Simulation summary

zircon-type lutetium orthophosphate was studied in r2SCAN, where its shear modulus equals 76 GPa and its Young's modulus equals 196 GPa. Experiment gives it a shear modulus of 73.3 GPa (Hill average of elastic constants measured by Brillouin scattering) and a Young's modulus of 192.1 GPa (Hill average of elastic constants measured by Brillouin scattering).

Within r2SCAN, Lu3UN4 (I4/mmm) is found to have a shear modulus of 130 GPa and a Young's modulus of 315 GPa.

Within r2SCAN+rVV10, Cs3Zn4Sb5O18 (R32, no. 155) is found to have a shear modulus of 24 GPa and a Young's modulus of 63 GPa.

Within r2SCAN+U, ordered spinel lithium ferrite is found to have a shear modulus of 75 GPa and a Young's modulus of 196 GPa.

Mn3Sb (Cmcm, no. 63) was studied in r2SCAN, where its shear modulus equals 34.4 GPa and its Young's modulus equals 88 GPa.

NbCuSiH (P4/nmm, no. 129) was studied in r2SCAN, where its shear modulus equals 67 GPa and its Young's modulus equals 178 GPa.

Ta3RuB4 (Immm) was studied in PBE, where its shear modulus equals 153 GPa and its Young's modulus equals 385 GPa.

Be2Al3B4 (P-3m1, no. 164) was studied in r2SCAN, where its shear modulus equals 94 GPa and its Young's modulus equals 234 GPa.